Calculated properties

PBE0 predicts that Cd1 Hg1 S1 Se1 in Pmm2, orthorhombic has a computed smallest direct gap of 1.462 eV.
r²SCAN+rVV10 predicts that Cd1 Sn1 Te2 in P3m1, trigonal has a lowest optical phonon at the zone centre (negative if imaginary) of 16.35 cm⁻¹.
DFT (PBEsol) predicts that Ni3In2Bi in P6/mmm has a volume of 17 Å³ per atom.
DFT (r2SCAN) predicts that O3 Te1 in R-3c, rhombohedral has a lattice constant a of 4.936 Å, a lattice constant c of 13.06 Å, a density of 6.349 g/cm³, a mean distance to the nearest neighbour of 1.914 Å, a shortest distance from Te to its first shell of neighbours of 1.914 Å and a longest distance from Te to its first shell of neighbours of 1.914 Å. In experiments on O3 Te1 (R-3c), a = 4.908, c = 13.061 Å (diffraction) and the density is 5.08 g/cm³ (288 to 298 K).